Calculated properties

Fe<sub>2</sub>O(SO<sub>4</sub>)<sub>2</sub> [C2/m, no. 12]; r²SCAN+U; cell volume per atom 11.9 Å3/atom
Co<sub>3</sub>Ni<sub>2</sub> [R-3m, no. 166]; r2SCAN; cell volume per atom 10.7 Å3/atom
Ag<sub>6</sub>AlF<sub>12</sub> [R-3, no. 148]; r2SCAN; cell volume per atom 13.9 Å3/atom
Fe<sub>2</sub>Co<sub>3</sub> [I4/mmm, no. 139]; r2SCAN; cell volume per atom 11.3 Å3/atom
Ti<sub>3</sub>PtN [Pm-3m, no. 221]; r2SCAN; cell volume per atom 13.6 Å3/atom
CdCr2Te4 [Fd-3m]; r2SCAN; cell volume per atom 28.4 Å3/atom
FePd<sub>5</sub> [Cmmm, no. 65]; r2SCAN; cell volume per atom 14.6 Å3/atom
W<sub>2</sub>FeB<sub>2</sub> [Immm, no. 71]; r2SCAN; cell volume per atom 10.3 Å3/atom
GaAsS3 [Cmc21, orthorhombic]; rev-vdW-DF2; cell volume per atom 21.8 Å3/atom
HgGaSbTe [R3m, no. 160]; r²SCAN+rVV10; cell volume per atom 31.3 Å3/atom
Na2AgAs [Cmcm]; r2SCAN; cell volume per atom 22.6 Å3/atom; vs experiment: Na2AgAs (C2221): volume = 22.60 Å³/atom (diffraction)
CaIn<sub>3</sub> [Pm-3m, no. 221]; r2SCAN; cell volume per atom 25.7 Å3/atom
Na<sub>3</sub>BP<sub>2</sub> [P2<sub>1</sub>/c, no. 14]; HSE06+D3; cell volume per atom 21.5 Å3/atom; vs experiment: volume = 23.12 Å³/atom (diffraction)
Cd<sub>2</sub>SnSe<sub>4</sub> [Imma, no. 74]; r²SCAN+rVV10; cell volume per atom 26.4 Å3/atom
HoTiGe [P4/nmm, no. 129]; r2SCAN; cell volume per atom 20.7 Å3/atom; vs experiment: volume = 20.34 Å³/atom (diffraction)
NbVSnC [P-3m1]; r2SCAN; cell volume per atom 14.7 Å3/atom
TeSe<sub>2</sub> [C2, no. 5]; r²SCAN+rVV10; cell volume per atom 28.8 Å3/atom
As4S4 [C2/c]; r²SCAN+rVV10; cell volume per atom 25.0 Å3/atom; vs experiment: volume = 25.21 Å³/atom (diffraction)
KIrF<sub>6</sub> [R-3, no. 148]; r2SCAN; cell volume per atom 14.6 Å3/atom
ZrGeO<sub>4</sub> [I4<sub>1</sub>/a, no. 88]; r2SCAN; cell volume per atom 10.5 Å3/atom; vs experiment: volume = 10.41 Å³/atom (diffraction)
Rb<sub>3</sub>(CO<sub>3</sub>)F [R-3c, no. 167]; r²SCAN+rVV10; cell volume per atom 18.2 Å3/atom; vs experiment: volume = 18.92 Å³/atom (diffraction)
Ag<sub>3</sub>ZrTe<sub>4</sub> [P-43m, no. 215]; r2SCAN; cell volume per atom 33.4 Å3/atom
TaCo<sub>2</sub>B<sub>2</sub> [I4/mmm, no. 139]; r2SCAN; cell volume per atom 9.5 Å3/atom
NaAl(PO<sub>4</sub>)F [C2/c, no. 15]; r2SCAN; cell volume per atom 10.2 Å3/atom; vs experiment: volume = 10.22 Å³/atom (diffraction)